{"compound": "Ba2 O6 Sr1 Te1(01-12) slab", "space_group": "#148", "method": "G0W0@r2SCAN, with the vacuum from r2SCAN", "remark": "from the mean of two faces 0.7 eV apart; about 1.2 eV less on a face of like energy", "electron affinity by G0W0 [eV]": 0.15, "ionisation energy by G0W0 at the most stable face [eV]": 6.19}
{"compound": "monoclinic Cu2GeS3(001) slab", "method": "r2SCAN+rVV10", "remark": "may be polar", "surface energy [J/m2]": 0.6}
{"compound": "Ni2 Zn3 Zr1", "space_group": "#191", "method": "r2SCAN meta-GGA", "density [g/cm³]": 8.00, "energy above competing phases [meV/atom]": -17, "cohesive energy [eV/atom]": 3.58, "states at Fermi level [per eV per atom]": 0.73}
{"compound": "As2 Ni1 O4(110) slab", "space_group": "#135", "method": "r2SCAN+U", "adsorption energy of H2O on a metal or metalloid ion [eV]": -0.62, "adsorption energy of NH3 on a metal or metalloid ion [eV]": -0.83, "adsorption energy of H2O on a metal or metalloid ion less that of NH3 [eV]": 0.21}
{"compound": "Ca2 O4 Sn1", "space_group": "#55", "system": "Ca_i defect", "method": "r2SCAN meta-GGA", "remark": "with the framework broken", "binding energy of one added Ca atom [eV]": -1.19}
{"compound": "Ga2 Hf1 Pd1(101) slab", "space_group": "#62", "method": "r2SCAN meta-GGA", "work function [eV]": 4.3}
{"compound": "3R-CuAlO2", "system": "Ag_i defect", "method": "the study of a defect (r2SCAN, against HSE06's band edges)", "defect's formation energy in mid-gap, under the growth that favours it [eV]": 4.28, "interstitial's formation energy in mid-gap, from its element [eV]": 4.28}
{"compound": "Ba1 Hf7 Ir1 O16(001) slab", "space_group": "#1", "method": "r2SCAN meta-GGA", "remark": "may be polar", "surface energy [J/m2]": 1.3}
{"compound": "Ca2Al2O5", "space_group": "Ima2", "system": "(110) surface", "method": "band alignment in G0W0 (on r2SCAN's bands)", "remark": "about 2.2 eV more on a face of like energy", "ionisation energy by G0W0 [eV]": 5.78, "electron affinity by G0W0 at the most stable face [eV]": -0.64}
{"compound": "AgBO2", "space_group": "Cc", "system": "(110) surface", "method": "r2SCAN meta-GGA", "surface energy [J/m2]": 0.4}
{"compound": "Mg2 P2 Se6", "space_group": "#148", "method": "DD-r2SCANH with spin-orbit coupling", "excess of the least direct gap over the band gap by DD-r2SCANH [eV]": 0.00}
{"compound": "Ce1 Rb1 Te2", "space_group": "#166", "measured": "volume = 39.57 Å³/atom (diffraction)", "method": "r2SCAN meta-GGA", "volume [Å³/atom]": 41}
{"compound": "Ca1 Fe1 Mg14 O32 Si8", "space_group": "#2", "method": "r2SCAN+U", "remark": "the magnetic order is undecided", "largest atomic moment [μB]": 3.49, "magnetisation [T]": 0.08, "lead of parallel spins over the best other order [meV per magnetic atom]": 0.0}
{"compound": "orthorhombic Ba2In2O5", "method": "r2SCAN for the defects, against the other code's G0W0 band edges", "p-type doping limit above G0W0's valence-band top [eV]": 0.65, "n-type doping limit below G0W0's conduction-band bottom [eV]": -0.37}
{"compound": "Al1 C1 N1 Si1", "space_group": "#156", "method": "r2SCAN, with the LDA for the positron", "positron lifetime in the perfect crystal [ps]": 148}
{"compound": "C4 O2 Zr9(10-14) slab", "space_group": "#165", "method": "r2SCAN meta-GGA", "work function [eV]": 3.0}
{"compound": "Ba1 Cu1 F1 Se1", "space_group": "#129", "method": "r2SCAN meta-GGA", "density [g/cm³]": 6.07, "energy above competing phases [meV/atom]": -26, "cohesive energy [eV/atom]": 4.59}
{"compound": "Ni2ZnGe2", "space_group": "P-3m1", "method": "r2SCAN meta-GGA", "phonon-limited resistivity at 300 K [μΩ cm]": 11}
{"compound": "Cu3 Ni1(111) slab", "space_group": "#221", "method": "BEEF-vdW, on RPBE's structures", "remark": "relaxed again to a volume 8% larger than its try's", "adsorption energy of OH by BEEF-vdW [eV]": 0.01, "adsorption energy of Cl by BEEF-vdW [eV]": -1.11, "adsorption energy of Cl less that of OH by BEEF-vdW [eV]": -1.12}
{"compound": "Sc1 Zr7", "space_group": "#187", "method": "r2SCAN meta-GGA", "bulk modulus [GPa]": 90}
{"compound": "Br6 Gd1 Na3", "space_group": "#14", "method": "HSE06 hybrid DFT", "calculated band gap [eV]": 5.3}
{"compound": "Gd1 Li1 Mo2 O8", "space_group": "#82", "method": "r2SCAN meta-GGA", "remark": "the magnetic order is undecided", "largest atomic moment [μB]": 6.89, "magnetisation [T]": 0.55, "lead of parallel spins over the best other order [meV per magnetic atom]": 0.0}
{"compound": "Ag1 K1", "space_group": "#166", "method": "rev-vdW-DF2", "formation energy [eV/atom]": 0.0}
{"compound": "O48 Pb15 Sn1 Zr16", "space_group": "#44", "method": "HSE06 hybrid DFT", "net magnetic moment [μB/atom]": 0.0}